| crystal | symmetry | system | functional | average volume per atom [Å³/atom] | experiment |
|---|---|---|---|---|---|
| monoclinic MoHfO4 | C2/m | - | r2SCAN meta-GGA | 11.4 | - |
| triclinic Al7Sc8CuF48 | P-1 | - | r2SCAN meta-GGA | 13.2 | - |
| cubic K3AsSe3 | P213 | - | r2SCAN+rVV10 | 31.9 | - |
| η-Mn3N2 | I4/mmm | - | r2SCAN meta-GGA | 10.6 | - |
| tetragonal Ti4MgN5 | I4/m | - | r2SCAN meta-GGA | 9.5 | - |
| triclinic W2La2O9 | P-1 | - | r2SCAN meta-GGA | 13.5 | volume = 13.37 Å³/atom (293 K, diffraction) |
| monoclinic NbCrCaSrO6 | Pc | - | r2SCAN meta-GGA | 11.9 | - |
| δ-Ga2O3 | - | - | HSE06 hybrid DFT | 9.9 | Ga2O3 (C2/m): volume = 10.44 Å³/atom (273 K, diffraction) |
| tetragonal La4As2O | I4/mmm | - | r2SCAN+rVV10 | 26.0 | - |
| MgNb15C8 | Cm | no spin | r2SCAN meta-GGA | 14.1 | - |
| hexagonal Pb3Ba | P63/mmc | - | r2SCAN meta-GGA | 34.5 | - |
| inverse trirutile Mn2TeO6 | P42/mnm | - | r2SCAN meta-GGA | 10.8 | - |
| SrMg9Ag2 | I41/amd | - | r2SCAN meta-GGA | 23.4 | - |
| tetragonal NbNiLiO4 | P4322 | - | HSE06 hybrid DFT | 10.8 | - |
| monoclinic IrNbTe4 | P2/m | - | r2SCAN+rVV10 | 27.2 | - |
| monoclinic RuMg7Li8Rb8O16 | Cm | - | r2SCAN meta-GGA | 14.2 | - |